Computed values

Q: What does MACE-MPA-0 (machine-learned potential) give for calcium tungsten oxide [I41/a, tetragonal] (uniaxially strained by +2% along [001])?
A: The total energy per atom referenced to zero strain is 1.474 meV atom⁻¹ and the uniaxial stress σ (positive in tension) is 1.747 GPa.

Task: estimate the GGA-PBEsol result for TaNi [P4/mmm].
Answer: softest optical mode frequency at q = 0 (negative if unstable) 174.3 cm⁻¹

Task: estimate the HSE06 hybrid DFT result for Be2 Se3 Te1 Zn2 [R3m, rhombohedral].
Answer: formation energy -0.7 eV atom⁻¹

Task: estimate the HSE06 hybrid DFT result for Ag3PS4 [P-43m] (+1.5% biaxial strain in the (111) plane, other dimensions held).
Answer: calculated minimum direct energy gap 1.995 eV, total energy per atom referenced to zero strain 3.336 meV atom⁻¹ and mean biaxial stress (tension positive) 1.540 GPa
In experiments on unstrained Ag3PS4 (Pmn21), the optical gap is 2.43 eV (at room temperature, by diffuse reflectance).

Task: estimate the r2SCAN meta-GGA result for Hg5 Se5 Sn1 Te1 [P3m1, trigonal].
Answer: density of electronic states g(E) within roughly 0.4 eV on either side of the Fermi level 0.310 states/eV per atom

Task: estimate the GGA-PBEsol result for BaCaCu [I4mm].
Answer: incompressibility 22 GPa

Q: What does HSE06 hybrid DFT give for Sr2CaLaIr [P4/mmm]?
A: The second-order elastic constant C33 is 89.29 GPa, the second-order elastic constant C44 is 17.06 GPa, the ν (Hill average) is 0.264, the polycrystalline P-wave velocity is 3.497 km/s, the transverse acoustic velocity v_T in polycrystalline form is 1.981 km/s and the θ_D from the mean sound velocity is 190.8 K.

Task: estimate the HSE06 hybrid DFT result for C1 Pb1 Si1 Sn1 [P3m1, trigonal].
Answer: incompressibility 59 GPa